Simulation summary

Calculations on rock-salt LaSb (biaxially strained by +2% in the (001) plane, cell otherwise fixed) with DFT (PBEsol) yield a strain energy of 11.71 meV/atom and an average in-plane stress (tensile positive) of 2.797 GPa. Calculations on IrWO$_6$ (space group P4/mmm) (+2.4% [001] uniaxial strain) with DFT (PBEsol) yield an electronic density of states near the Fermi level (within about 0.2 eV) of 0.411 states/eV per atom, a strain energy of 12.89 meV/atom and an applied uniaxial stress (σ > 0 for tension) of 12.53 GPa. With DFT (PBE), we obtain for rhombohedral Bi$_3$AlO$_6$ (space group R3, rhombohedral) ((0001) in-plane biaxial strain of -1.5%) a lattice strain perpendicular to the (0001) planes of 1.958 %. Calculations on Al$_2$GaB$_3$Sb$_6$ (space group P3m1) with MACE-MPA-0 (machine-learned potential) yield a lowest optical phonon frequency at Γ (imaginary shown as negative) of 32.34 cm^-1. Calculations on cubic Cs3AlF6 (space group Fm-3m) (+1% uniaxial strain along [111]) with DFT (r2SCAN) yield a conduction-band effective mass of 0.44 m0. Calculations on PdCoFe$_2$ (space group P4/mmm) (under +4.5% shear between [100] and [001]) with DFT (r2SCAN) yield an electronic density of states near the Fermi level (within about 0.2 eV) of 0.758 states/eV per atom, an average band velocity magnitude at E$_F$ of 3.599 10⁵ m/s, a spin polarisation near the Fermi level of -67.63 %, a maximum local spin moment of 3.161 μB, a strain energy of 8.119 meV/atom and a shear component of the stress tensor of 4.571 GPa. With DFT (PBEsol), we obtain for AuPd (space group R$\bar{3}$m) (under biaxial strain of +3.6% in the (10$\bar{1}$0) plane) a cell volume per atom of 16.2 Å³/atom. With DFT (PBE), we obtain for ScFe3Mn3Sn6 (space group P6mm) a spin polarisation near the Fermi level of -25.89 % and a maximum local spin moment of 2.499 μB. In the lab, Al2Au (Fm-3m) at ambient pressure shows a volume of 18.00 Å³/atom (diffraction). Calculations on purple plague (Al$_2$Au) (at 10 GPa) with DFT (r2SCAN) yield a cell volume per atom of 16.9 Å³/atom. Measurements on Ga0.5In0.5As (alloy, F-43m) find a band gap of 0.72 eV (polycrystal, 300 K, direct, n = 5e16 to 2.5e18 cm-3, photoconductivity). With hybrid DFT (HSE06), we obtain for CuAu-I ordered InGaAs2 (space group P-4m2) a computed smallest direct gap of 0.470 eV. With DFT (LDA), we obtain for ZrTiS2Se2 (space group P3m1) a lowest optical phonon frequency at Γ (imaginary shown as negative) of 31.24 cm^-1. With LDA (VWN), we obtain for NiSi$_2$ (space group Fm$\bar{3}$m) (-1.6% [001] uniaxial strain) a computed E$_{gap}$ of 0.00 eV. With PBE0@PBE, we obtain for TlPbI2Br (space group P4/mmm) a computed E$_{gap}$ of 2.37 eV. Calculations on Cd$_2$BaP$_2$ (space group P$\bar{3}$m1) (under biaxial strain of +1% in the (11$\bar{2}$0) plane) with PW91 (remark: doubtful) yield a conduction-band effective mass of 0.09 m0. Calculations on CaAl2HfO6 (space group Pmma) (Pmma order with 67% unlike pairs) with DFT (PBE) (remark: doubtful: it includes the strain energy of another functional's geometry) yield an energy relative to the Imm2 ordering of 12.00 meV/atom. Calculations on Sc2AuGaGe2 (space group Pmm2) with rSCAN yield an electronic density of states near the Fermi level (within about 0.2 eV) of 0.431 states/eV per atom. With AM05, we obtain for SnHfSr$_2$O$_6$ (space group C2/m) (under biaxial strain of -1% in the (001) plane) a computed E$_{gap}$ of 4.23 eV. Calculations on TiTa (space group Cmmm) with DFT (PBEsol) (remark: doubtful: it includes the strain energy of another functional's geometry) yield a ΔE (vs. P$\bar{6}$m2 phase) of -97.69 meV/atom. With DFT (PBEsol), we obtain for Hf2MnCo (space group P4/mmm) (P4/mmm order with 33% unlike pairs) a unit cell dimension a of 3.113 angstrom, a cell parameter along the c axis of 6.164 angstrom, a ρ of 13.09 g/cc and a mean nearest-neighbour distance of 2.682 angstrom. Calculations on GeBiSbTe4 (space group P2/m) with PET-OMat-S (machine-learned potential) (remark: without LO-TO splitting) yield an ω$_{max}$(Γ) of 169 cm^-1. Calculations on KO$_3$Br (space group R3m) (under +1.5% shear between [0001] and [11$\bar{2}$0]) with rVV10 yield a harmonic average of the effective mass of holes over crystal directions of 1.388 m0. With rev-vdW-DF2, we obtain for TiHfSrBaO$_6$ (space group Pmmm) (under biaxial strain of +0.5% in the (001) plane) a computed smallest direct gap of 2.336 eV. Calculations on NbTi$_2$HfSi$_4$ (space group Pmmm) (under biaxial strain of +2.4% in the (001) plane) with DFT (r2SCAN) yield a cell volume per atom of 15.9 Å³/atom. Experimentally, MgSiN2 (wurtzite-derived orthorhombic, Pna21) has a highest zone-centre phonon of 1026 cm⁻¹ (powder, Raman). Calculations on MgSiN$_2$ (space group P3m1) with MACE-MPA-0 (machine-learned potential) (remark: without LO-TO splitting) yield an ω$_{max}$(Γ) of 1022 cm^-1.